{"compound": "scandium disilicide", "space_group": "Fm-3m", "method": "RPA@r2SCAN", "E_form [eV/atom]": 0.19}
{"compound": "IrPt2AgAl4", "space_group": "Pmmm", "method": "MACE-MPA-0 (machine-learned potential)", "remark": "without LO-TO splitting", "highest phonon wavenumber at q = 0 (without LO–TO splitting) [cm⁻¹]": 338}
{"compound": "LaPtO4", "space_group": "P-1", "method": "PET-OMat-S (machine-learned potential)", "remark": "without LO-TO splitting", "highest phonon wavenumber at q = 0 (without LO–TO splitting) [cm⁻¹]": 756}
{"compound": "cubic GeTe", "space_group": "Fm-3m", "method": "r2SCAN+rVV10", "R at 589 nm [%]": 77.95, "extinction coefficient k at 589 nm": 6.276, "real part of the complex refractive index at 193 nm": 1.874, "extinction coefficient k at 193 nm": 1.475, "experiment": "GeTe (R3m): refractive index = 6 (polycrystal, 298 K, zero-frequency limit, electronic part only)"}
{"compound": "TiMnCo6", "space_group": "P4/mmm", "method": "LDA+SOC", "remark": "doubtful", "electronic density of states near the Fermi level (within about 0.2 eV) [states/eV per atom]": 1.343, "highest spin moment of any atom [μB]": 2.516, "maximum magnitude of the site-projected orbital moment [μB]": 0.058}
{"compound": "CaYZn2Ga2", "space_group": "P-3m1", "system": "(0001) in-plane biaxial strain of +2%", "method": "r²SCAN", "length of lattice vector a [Å]": 4.485, "lattice parameter c [Å]": 7.335, "mass per unit volume [g/cm^3]": 5.188, "mean nearest-neighbour distance [Å]": 2.785, "minimum first-shell coordination distance d_min of Y [Å]": 3.055, "maximum distance from Y to its first-shell neighbors [Å]": 3.058}
{"compound": "Cu3Ag6In2", "space_group": "C2/m", "method": "MACE-MPA-0 (machine-learned potential)", "min. optical phonon freq. at Γ (imag. as negative) [cm⁻¹]": 40.08}
{"compound": "FeCoPtNi5", "space_group": "Pmm2", "method": "r²SCAN", "net magnetic moment μ [μB per atom]": 1.10}
{"compound": "2H-YCuO2", "method": "TASK", "strong optical absorption onset E_onset at 10 μm⁻¹ [eV]": 3.759, "R at 589 nm [%]": 12.31, "real part of the complex refractive index at 589 nm": 2.081, "extinction coefficient k at 589 nm": 0.000, "real part of the complex refractive index at 193 nm": 1.802, "extinction coefficient k at 193 nm": 0.321}
{"compound": "GaSiO3", "space_group": "P-31m", "system": "applied [1-100]–[0001] shear of +2.25%", "method": "LAK", "remark": "doubtful: the cell may not be fully relaxed", "electron band mass [m0]": 0.41}
{"compound": "Ca5CrSe6", "space_group": "C2/m", "method": "GGA-PBEsol", "E_form [eV/atom]": -1.67}
{"compound": "AuCuFe2O4", "space_group": "P-6m2", "system": "under biaxial strain of +2.4% in the (0001) plane, other dimensions fixed", "method": "PET-OMat-S (machine-learned potential)", "strain energy [meV per atom]": 11.30, "average in-plane stress (σ_xx + σ_yy)/2 (tensile > 0) [GPa]": 5.769}
{"compound": "α-strontium metasilicate", "system": "(010) in-plane biaxial strain of -1.5%", "method": "r²SCAN", "volume [Å³/atom]": 14.7, "experiment": "unstrained SrSiO3 (C2/c): volume = 14.87 Å³/atom (293 K, diffraction)"}
{"compound": "ordered Ta0.5Nb0.5Ir3", "space_group": "P-6m2", "method": "OFR2", "electronic density of states near the Fermi level (within about 0.2 eV) [states/eV per atom]": 0.352}
{"compound": "Ti2S", "space_group": "P6_3/mmc", "method": "GGA-PBEsol", "bulk modulus [GPa]": 136}
{"compound": "SrCu2O2", "space_group": "I4_1/amd", "method": "HSE12", "calculated lowest direct band-gap energy E_dir [eV]": 3.690, "experiment": "band gap = 3.2 eV (p-type)"}
{"compound": "Ti2Sn", "space_group": "P6_3/mmc", "system": "-3% axial strain in the [11-20] direction", "method": "PET-MAD-S 1.6 (machine-learned potential)", "strain energy [meV per atom]": 8.372, "uniaxial stress (tension positive) [GPa]": -4.681}
{"compound": "Ta3Ir2PdGaAl2", "space_group": "Amm2", "method": "GGA-PBEsol", "electronic density of states near the Fermi level (within about 0.2 eV) [states/eV per atom]": 0.479}
{"compound": "C7Br9N", "space_group": "Fdd2", "method": "DFT-LDA", "calculated band-gap energy [eV]": 2.71}
{"compound": "TiCr2AlC2", "space_group": "P63/mmc", "method": "GGA-PBEsol", "stiffness matrix element C13 [GPa]": 120.6, "stiffness matrix element C33 [GPa]": 380.8, "stiffness matrix element C44 [GPa]": 144.4, "highest spin moment of any atom [μB]": 0.590, "Poisson's ratio (Voigt–Reuss–Hill average)": 0.197, "v_L (polycrystal) [km/s]": 8.373}
{"compound": "Bi8Te3", "space_group": "R-3m", "system": "at 4 GPa", "method": "r²SCAN", "length of lattice vector a [Å]": 4.415, "lattice parameter c [Å]": 64.07, "mass per unit volume [g/cm^3]": 9.463, "mean nearest-neighbour distance [Å]": 3.052, "minimum first-shell coordination distance d_min of Bi [Å]": 3.024, "maximum distance from Bi to its first-shell neighbors [Å]": 3.206}
{"compound": "Ta2TiMoSi4", "space_group": "Pmm2", "system": "-0.5% axial strain in the [010] direction", "method": "r²SCAN", "volume [Å³/atom]": 15.3}
{"compound": "Ti4Al2Sn5Ge", "space_group": "Cm", "method": "TM", "remark": "doubtful: it includes the strain energy of another functional's geometry", "E_form [eV/atom]": -0.40}
{"compound": "Fe2Pd3Ni3", "space_group": "Pm", "system": "(001) in-plane biaxial strain of +1.5%", "method": "LAK", "net magnetic moment μ [μB per atom]": 1.18}
{"compound": "Mg2LaTaO6", "space_group": "R-3", "method": "GGA-PBEsol", "bulk modulus [GPa]": 157}
{"compound": "Co3P4", "space_group": "Immm", "method": "r²SCAN", "calculated band-gap energy [eV]": 0.00}
{"compound": "RaHg2P2", "space_group": "P-3m1", "method": "GGA-PBEsol", "volume [Å³/atom]": 25.9}
{"compound": "HgZnSeTe", "space_group": "P1", "system": "P1 order with 58% unlike pairs", "method": "GGA-PBEsol", "volume [Å³/atom]": 28.1}
{"compound": "InBPAs", "space_group": "R3m", "method": "HSE", "calculated band-gap energy [eV]": 0.00}
{"compound": "Ti2V2C3", "space_group": "R3m", "system": "at 3 gigapascals", "method": "WC", "electronic density of states near the Fermi level (within about 0.2 eV) [states/eV per atom]": 0.479}
{"compound": "As4PbS8", "space_group": "F-43m", "system": "at 4.5 gigapascals", "method": "PBEsol+D3", "volume [Å³/atom]": 20.9}
{"compound": "BaTl2O4", "space_group": "Cmcm", "system": "+1.5% uniaxial strain along [001]", "method": "HSE", "calculated lowest direct band-gap energy E_dir [eV]": 1.309}